DFT results

We ran r2SCAN on cubic WPbO3 (No. 221) and found that its lowest Γ-point phonon frequency excluding acoustic modes (imaginary reported as negative) is 53.99 1/cm.

We ran r2SCAN on rhombohedral PbIn2CaCl6 (No. 146) and found that its lowest Γ-point phonon frequency excluding acoustic modes (imaginary reported as negative) is 30.54 1/cm, its direction-averaged optical dielectric constant is 3.555 and its n_avg (long-wavelength limit, mean over directions) is 1.885.

When rhombohedral VKCl6 (No. 148) is calculated with BEEF-vdW, the lowest Γ-point phonon frequency excluding acoustic modes (imaginary reported as negative) is 33.20 1/cm.

When monoclinic AgScS2 (No. 5) is calculated with r2SCAN, the lowest Γ-point phonon frequency excluding acoustic modes (imaginary reported as negative) is 42.95 1/cm, the average κL at 300 K is 1.320 W/mK and the average lattice thermal conductivity of the isotopically pure crystal at 300 K is 1.322 W/mK.

We ran SevenNet-0 (machine-learned potential) on rhombohedral CdMgS2 (No. 166) and found that its lowest Γ-point phonon frequency excluding acoustic modes (imaginary reported as negative) is 56.70 1/cm.

We ran r2SCAN on orthorhombic Ir2Zr (No. 65) and found that its lowest Γ-point phonon frequency excluding acoustic modes (imaginary reported as negative) is 80.71 1/cm.

We ran MACE-MPA-0 (machine-learned potential) on Ni2AuAg3 (P4/mmm) and found that its lowest Γ-point phonon frequency excluding acoustic modes (imaginary reported as negative) is 49.14 1/cm.

We ran MACE-MPA-0 (machine-learned potential) on alpha-Pt2Si (remark: doubtful) and found that its lowest Γ-point phonon frequency excluding acoustic modes (imaginary reported as negative) is 150.8 1/cm.

When rhombohedral Au3Na2KP2 (No. 166) is calculated with PET-MAD-S 1.6 (machine-learned potential), the lowest Γ-point phonon frequency excluding acoustic modes (imaginary reported as negative) is 43.13 1/cm.

We ran r2SCAN on tetragonal SnGa4Sb2S (No. 121) and found that its lowest Γ-point phonon frequency excluding acoustic modes (imaginary reported as negative) is 59.55 1/cm, its average κL at 300 K is 7.990 W/mK, its κL (⊥ c, 300 K) is 8.436 W/mK, its lattice thermal conductivity parallel to c (300 K) is 7.097 W/mK and its average lattice thermal conductivity of the isotopically pure crystal at 300 K is 8.104 W/mK.

When IrCo3Al4 (P4/mmm) is calculated with r2SCAN, the lowest Γ-point phonon frequency excluding acoustic modes (imaginary reported as negative) is 106.6 1/cm.

When hexagonal GaV4SiC2 (No. 187) is calculated with PET-OMat-S (machine-learned potential), the lowest Γ-point phonon frequency excluding acoustic modes (imaginary reported as negative) is 114.5 1/cm.

When orthorhombic AlGa2InAs4 (No. 38) is calculated with HSE06, the lowest Γ-point phonon frequency excluding acoustic modes (imaginary reported as negative) is 52.13 1/cm.

We ran r2SCAN on chalcostibite CuSbS2 (under 4 GPa) and found that its lowest Γ-point phonon frequency excluding acoustic modes (imaginary reported as negative) is 30.07 1/cm, its average κL at 300 K is 4.116 W/mK and its average lattice thermal conductivity of the isotopically pure crystal at 300 K is 4.133 W/mK. Measurements on CuSbS2 (Pnma) at ambient pressure find a thermal conductivity of 1.5 W/(m K) (300 K).

We ran SevenNet-0 (machine-learned potential) on hexagonal AgCs3Te (No. 176) (-0.5% [0001] uniaxial strain) and found that its lowest Γ-point phonon frequency excluding acoustic modes (imaginary reported as negative) is 17.22 1/cm.

We ran PBEsol on ScCo3Al2 (P4/mmm) and found that its lowest Γ-point phonon frequency excluding acoustic modes (imaginary reported as negative) is 146.3 1/cm.